Calculated properties

Task: estimate the PBE0 result for rhombohedral Sb2O3 (R-3c).
Answer: theoretical lowest direct bandgap 4.075 eV and median photon energy of the optical transitions 7.755 eV
Experiment gives Sb2O3 (Pccn) an optical gap of 3.32 eV (taking the transition as direct, at an unstated temperature, by diffuse reflectance, on a powder).

Q: What does SOGGA11-X give for trigonal Cd6S2SeTe3 (P3m1)?
A: The theoretical lowest direct bandgap is 2.511 eV.

Q: What does GW (G0W0 from r²SCAN) give for triclinic C10H6S2 (P-1) (P = 1.5 GPa)?
A: The theoretical lowest direct bandgap is 4.184 eV.

Q: What does LDA give for tetragonal Sr2OTe (P4/nmm)?
A: The theoretical lowest direct bandgap is 1.706 eV.

Task: estimate the HSE06+D3 result for hexagonal GaAlSe2 (P-6m2) (-3% equibiaxial strain in (0001)).
Answer: theoretical lowest direct bandgap 3.195 eV, median photon energy of the optical transitions 6.197 eV, strain-induced change in total energy 18.01 meV per atom and ⟨σ_∥⟩ (tension positive) -3.975 GPa

Task: estimate the r²SCAN+D3(BJ) result for monoclinic S (P2_1/c).
Answer: theoretical lowest direct bandgap 2.487 eV

Q: What does evGW0@r²SCAN give for Hf3TiO8 (Cmmm) (on the lattice of Hf3ZrO8)?
A: The theoretical lowest direct bandgap is 3.492 eV.

Task: estimate the r²SCAN result for trigonal MgZnO2 (P3m1).
Answer: theoretical lowest direct bandgap 2.292 eV
In experiments on MgZnO2 (alloy, P63mc), the band gap is 4.5 eV (film).

Q: What does HSE give for Cd2Hg2Te3S (P1) (-1% uniaxial strain along [001])?
A: The theoretical lowest direct bandgap is 0.711 eV, the strain-induced change in total energy is 0.271 meV per atom and the stress along the uniaxial loading direction (positive for tension) is -0.251 GPa.

Q: What does r²SCAN+rVV10 give for trigonal Cd2ZnS2Te (P3m1) (uniaxial [1-100] strain of +1.5%) (remark: doubtful: the gap is so narrow that the bands may be crossed or inverted)?
A: The theoretical lowest direct bandgap is 0.015 eV.

Task: estimate the DD-PBE0 result for tetragonal LiLaO2 (P4/nmm) (at the lattice parameters of LiYO2).
Answer: theoretical lowest direct bandgap 2.844 eV

Task: estimate the HSE06+D3(BJ) result for monoclinic Sn2HfS4Se2 (C2/m).
Answer: theoretical lowest direct bandgap 1.392 eV

Task: estimate the HSE result for monoclinic Ba2YInAg2S2Se4 (C2/m) (uniaxial [100] strain of +1.5%).
Answer: theoretical lowest direct bandgap 1.402 eV, hole eff. mass (directional harmonic avg.) 0.474 m_e, strain-induced change in total energy 1.008 meV per atom and stress along the uniaxial loading direction (positive for tension) 0.833 GPa

Task: estimate the SCAN+rVV10 result for trigonal Mg2SiS4 (P-3m1) (uniaxial [11-20] strain of +2%).
Answer: theoretical lowest direct bandgap 2.730 eV

Q: What does HSE give for La3Ag3Sb4 (I-43d) (on the lattice of La3Au3Sb4)?
A: The theoretical lowest direct bandgap is 0.915 eV.

Task: estimate the HSE result for Na2HgSiSSe3 (Cm) (on the lattice of Ag2HgSiSSe3).
Answer: theoretical lowest direct bandgap 2.244 eV and median photon energy of the optical transitions 6.651 eV

Task: estimate the HSE result for trigonal RaAs2O6 (P-31m).
Answer: theoretical lowest direct bandgap 5.529 eV

Q: What does r²SCAN give for cubic Sc5AgS8 (F-43m) (-1% equibiaxial strain in (111))?
A: The theoretical lowest direct bandgap is 1.662 eV.

Q: What does HSE give for tetragonal Rb2GeClBr5 (I4mm) (+2.4% equibiaxial strain in (001))?
A: The theoretical lowest direct bandgap is 2.270 eV.

Task: estimate the TM result for Mg2Zn4Se5Te (Cm) (+2% biaxial strain in the (100) plane, other dimensions held).
Answer: theoretical lowest direct bandgap 1.200 eV

Task: estimate the HSE result for orthorhombic RbNbS3 (Amm2).
Answer: theoretical lowest direct bandgap 1.772 eV

Q: What does HSEsol give for Ge2TeS3 (C2) (-0.5% uniaxial strain along [010])?
A: The theoretical lowest direct bandgap is 2.658 eV and the median photon energy of the optical transitions is 5.962 eV.

Q: What does GW (G0W0 from HSE06) give for orthorhombic Ga2InPAs2 (Imm2)?
A: The theoretical lowest direct bandgap is 1.627 eV.

Task: estimate the HSE result for rhombohedral Ca6MoWO12 (R-3) (uniaxial [11-20] strain of +1%).
Answer: theoretical lowest direct bandgap 4.155 eV